Calculated properties

Task: estimate the PBE result for BiSbSe3 (space group C2).
Answer: ρ_calc 6.147 g/cm3, average nearest-neighbor distance 2.697 Å, lattice constant a 10.79 Å, unit-cell edge length b 8.084 Å, cell parameter along the c axis 7.287 Å and β angle of the conventional unit cell 105.1 deg

Experiment gives NaO3Br (P213) a density of 3.339 g/cm³ and a = 6.709 Å (gamma-irradiated to 10.01 Mrad, X-ray symmetric focusing camera).
Q: What does PBEsol give for NaO3Br (space group P213)?
A: The ρ_calc is 3.373 g/cm3, the average nearest-neighbor distance is 1.826 Å, the lattice constant a is 6.673 Å and the average distance from the Br site to its 3 nearest neighbors is 1.682 Å.

Task: estimate the PBEsol result for CsLiTaNbO6 (space group R3m).
Answer: ρ_calc 6.349 g/cm3, average nearest-neighbor distance 2.010 Å, lattice constant a 5.690 Å, cell parameter along the c axis 14.26 Å and average distance from the Cs site to its 12 nearest neighbors 2.871 Å

Task: estimate the PBE result for LaZnSbS (space group P4/nmm).
Answer: ρ_calc 5.789 g/cm3, average nearest-neighbor distance 2.809 Å, lattice constant a 4.645 Å, cell parameter along the c axis 9.521 Å and average distance from the S site to its 4 nearest neighbors 2.804 Å

Task: estimate the r²SCAN result for Pd6ZnBBi (space group P-6).
Answer: ρ_calc 11.32 g/cm3, average nearest-neighbor distance 2.436 Å, lattice constant a 7.095 Å, cell parameter along the c axis 3.108 Å and average distance from the Zn site to its 11 nearest neighbors 2.729 Å

Experiment gives CaSnO3 (Pm-3m) a = 3.945 Å (diffraction). Experiment gives CaSnO3 (perovskite type, Pnma) a density of 5.572 g/cm³ (X-ray cell volume).
Q: What does PBE give for cubic perovskite calcium tin oxide?
A: The ρ_calc is 5.122 g/cm3, the average nearest-neighbor distance is 2.199 Å, the lattice constant a is 4.062 Å and the average distance from the Sn site to its 6 nearest neighbors is 2.031 Å.

Task: estimate the r²SCAN result for Y3AlN4 (space group Cm).
Answer: ρ_calc 4.615 g/cm3, average nearest-neighbor distance 2.084 Å, lattice constant a 12.10 Å, unit-cell edge length b 3.713 Å, cell parameter along the c axis 6.708 Å and β angle of the conventional unit cell 123.4 deg

Q: What does PBE give for LiAuCu (space group Imma)?
A: The ρ_calc is 8.904 g/cm3, the average nearest-neighbor distance is 2.680 Å, the lattice constant a is 4.937 Å, the unit-cell edge length b is 5.544 Å, the cell parameter along the c axis is 7.289 Å and the average distance from the Li site to its 16 nearest neighbors is 3.092 Å.

Task: estimate the PBEsol result for In2CuP (space group Cmcm).
Answer: ρ_calc 6.658 g/cm3, average nearest-neighbor distance 2.512 Å, lattice constant a 11.42 Å, unit-cell edge length b 5.712 Å, cell parameter along the c axis 4.959 Å and average distance from the In site to its 13 nearest neighbors 3.269 Å

In the lab, unstrained Pd (cubic, Fm-3m) shows a density of 12 g/cm³ (293 K).
Q: What does r²SCAN give for Pd (palladium) (-2% biaxial strain in the (001) plane)?
A: The ρ_calc is 11.95 g/cm3, the average nearest-neighbor distance is 2.708 Å, the minimum first-shell distance around Pd is 2.708 Å, the d_max from Pd to its first coordination shell is 2.781 Å and the lattice strain perpendicular to the (001) planes is 3.200 %.

Experiment gives unstrained Ni (cubic, Fm-3m) a density of 8.9 g/cm³ (293 K).
Task: estimate the PBEsol result for Ni (nickel) (-2.25% uniaxial strain along [110]).
Answer: ρ_calc 9.474 g/cm3, average nearest-neighbor distance 2.395 Å, minimum first-shell distance around Ni 2.395 Å, d_max from Ni to its first coordination shell 2.451 Å and mean transverse strain ε_trans 0.623 %

Task: estimate the PBEsol result for Pt2Ni2SiGe3 (space group Pm).
Answer: ρ_calc 10.94 g/cm3, average nearest-neighbor distance 2.377 Å, lattice constant a 5.473 Å, unit-cell edge length b 3.521 Å, cell parameter along the c axis 5.939 Å and β angle of the conventional unit cell 90.26 deg

Q: What does PBE give for FePb2TaO6 (space group Fm-3m) (-1% uniaxial strain along [001]) (remark: not the ground state)?
A: The ρ_calc is 9.834 g/cm3, the average nearest-neighbor distance is 2.143 Å, the minimum first-shell distance around O is 1.972 Å, the d_max from O to its first coordination shell is 2.022 Å and the mean transverse strain ε_trans is -1.642 %.

Q: What does PBEsol give for RuCu2Al (space group Fm-3m)?
A: The ρ_calc is 8.435 g/cm3, the average nearest-neighbor distance is 2.536 Å, the lattice constant a is 5.857 Å and the average distance from the Cu site to its 8 nearest neighbors is 2.536 Å.

Experimentally, Se (hexagonal chains, P3121) has a density of 4.81 g/cm³ (298 K).
Q: What does PBEsol give for Se (elemental selenium) (space group Pmma)?
A: The ρ_calc is 6.008 g/cm3, the average nearest-neighbor distance is 2.662 Å, the lattice constant a is 7.866 Å, the unit-cell edge length b is 2.782 Å, the cell parameter along the c axis is 3.990 Å and the average distance from the Se site to its 6 nearest neighbors is 2.797 Å.

Task: estimate the PBE result for Li2TaNbO6 (space group Fm-3m).
Answer: ρ_calc 5.141 g/cm3, average nearest-neighbor distance 2.141 Å, lattice constant a 7.914 Å and average distance from the Li site to its 12 nearest neighbors 2.798 Å